Calculated properties

crystal & symmetry & measured & theory & V/N [Å^3/atom] \\
\hline
Si & P3$_{1}$21 & Si (Fd-3m): volume 20.02 Å³/atom (diffraction) & r²SCAN & 20.6 \\
RbLuTe$_{2}$ & R$\bar{3}$m & - & r²SCAN & 36.3 \\
MgAuScS3 & R3m & - & r2SCAN+rVV10 & 21.1 \\
Al$_{2}$MoF$_{9}$ & P$\bar{3}$m1 & - & r2SCAN+U & 13.4 \\
La2TiVO6 & P21/c & - & r2SCAN+U & 12.4 \\
Co$_{2}$PO$_{4}$ & I$\bar{4}$2d & - & r²SCAN & 11.1 \\
Zr2RuPtSb2 & R3m & - & r²SCAN & 21.3 \\
YOs$_{3}$B$_{2}$ & P6/mmm & - & r²SCAN & 13.3 \\
FeHf$_{2}$O$_{5}$ & Cmcm & - & GGA-PBE & 13.7 \\
MgTa$_{3}$O$_{5}$ & P$\bar{1}$ & - & r²SCAN & 11.9 \\
Ca$_{5}$GeAs$_{2}$ & Ama2 & - & r2SCAN+rVV10 & 26.8 \\
vacancy-ordered double perovskite Rb2TiCl6 & Fm-3m & volume 27.13 Å³/atom (diffraction) & GGA-PBE & 30.0 \\